Calculated properties

WC gives TiPd2Zn (P4/mmm) an electronic density of states near the Fermi level (within about 0.4 eV) of 0.851 states/eV per atom.

PBE gives the (001) surface plane of gamma-lithium iron dioxide (6.3-Å-thick slab) (remark: not the ground state) a surface energy σ of 0.5 J/m2.

RPBE gives SnSiGe4N8 (C2/m) a directionally averaged hole effective mass (harmonic mean) of 0.791 m_e.

PBEsol predicts that a sheet of Ga6TeSe5 (remark: doubtful: the cell and its end members may not have kept one structure) has a mixing enthalpy ΔH_mix with respect to GaSe and GaTe in the same 2D structure of 5.528 meV per atom.

PBE+rVV10L gives a 2D slab of tin(IV) oxide (P-3m1) (2 monolayers) an ionization potential (IP) of 8.3 eV. Experiment gives SnO2 (P42/mnm) an ionisation energy of 8.6 eV.

MACE-MPA-0 (machine-learned potential) predicts that the (110) surface plane of chalcopyrite copper aluminium disulphide (I-42d) (3.8-Å-thick slab) has a surface energy σ of 0.4 J/m2.

PBE predicts that Ca3ZnO4 (P-43m) (remark: doubtful) has a volume per atom of 16 A^3/atom.

PBE gives lithium hexafluoroarsenate(V) (R-3) a unit cell dimension a of 5.201 Å and a length of lattice vector c of 13.28 Å. Experiment gives LiAsF6 (R-3) a = 5.016, c = 13.028 Å (powder XRD).

GW (G0W0@PBE) predicts that K2TaNbO6 (P4/mmm) has a computed energy band gap of 2.8 eV. In experiments on KTa0.5Nb0.5O3 (alloy), the band gap is 3.6 eV.

PBE predicts that the (100) surface plane of TeSe (C2) (11.1-Å-thick slab) (remark: doubtful: it includes the strain energy of another functional's geometry) has a surface energy σ of 0.4 J/m2.

PBEsol predicts that the (110) surface plane of ordered MnGa0.5Al0.5 (Pmmm) (13.0-Å-thick slab) has a maximum local spin moment of 2.964 μ_B.

PBEsol predicts that Vac_Hf^0 in C15 HfV2 (Fd-3m) (24-atom host supercell) has an electronic density of states near the Fermi level (within about 0.4 eV) of 1.444 states/eV per atom.

r²SCAN gives PtPdSi2 (P21/m) a unit cell dimension a of 5.578 Å, a b-axis length of 3.570 Å, a length of lattice vector c of 6.010 Å and a lattice angle β of the conventional cell of 90.18 °.

optB88-vdW gives a sheet of 1T-HfSe2 (P-3m1) (2 layers) a directionally averaged hole effective mass (harmonic mean) of 0.189 m_e.

PBE predicts that a neutral O vacancy (6-fold site) in hexagonal La2O3 (P-3m1) (30-atom cell, La-rich) (remark: doubtful: it includes the strain energy of another functional's geometry) has a formation energy of 0.8 eV.

SevenNet-0 (machine-learned potential) gives FeMo3 (Fm-3m) a highest zone-center phonon frequency of the computed cell of 105.3 1/cm and a mixing energy relative to Mo and Fe in the Im-3m structure of 138.7 meV per atom.

r2SCAN+D3(BJ) predicts that lanthanum aluminium oxide (Imma) has a highest zone-center phonon frequency of the computed cell of 778.6 1/cm.

PBE predicts that the (0001) surface of geikielite (MgTiO3) (R-3) (18.5 Å film) has a CBM depth below vacuum of 2.3 eV.

r²SCAN predicts that a neutral Si vacancy in stishovite (SiO2) (P42/mnm) (24-atom cell) (remark: doubtful: the moment doesn't fit the electron count, so bands are partly filled on this k-mesh) has a net spin magnetisation per cell of 3.807 μ_B and a maximum local spin moment of 0.377 μ_B.

PBEsol gives the (11-20) surface plane of In3P2As (P3m1) (6.3-Å-thick slab) a mean distance to the closest neighbouring atom of 2.547 Å, a distance between the top and bottom atomic planes of the slab of 4.860 Å and a shortest interatomic distance of 2.512 Å.

PBEsol predicts that siderite (FeCO3) (R-3c) has a unit cell dimension a of 4.674 Å and a length of lattice vector c of 14.89 Å. When it is measured, a = 4.688, c = 15.372 Å (calcite structure, hexagonal setting, powder X-ray diffraction).

LDA predicts that the (11-20) surface of HCdOCl (P63mc) (7.3 Å film) has a CBM depth below vacuum of 4.6 eV.

PBEsol gives indium monobismuthide (P4/nmm) a unit cell dimension a of 4.884 Å, a length of lattice vector c of 4.910 Å, a density of 9.179 g/cm3, a mean distance to the closest neighbouring atom of 3.113 Å and a shortest interatomic distance of 3.113 Å. As measured, it has a = 5.01, c = 4.782 Å (300 K, quoted from Kubiak and Janczak).

HSE06@PBE gives the (100) surface plane of ordered InSe0.5S0.5 (Pmn21) (8.1-Å-thick slab) a computed energy band gap of 1.5 eV.